Calculated properties

At the MS0 level, Al₆CuRu₂ (#71) (in the unit cell of Ag₂CuAl₆) shows an average DOS within approximately ±0.2 eV of the Fermi level of 0.486 states/eV per atom.
At the HSE level, Ti (#225) shows an atomic volume of 17.3 Å³ per atom. Measurements on Ti (P63/mmc) find a volume of 17.64 Å³/atom (diffraction).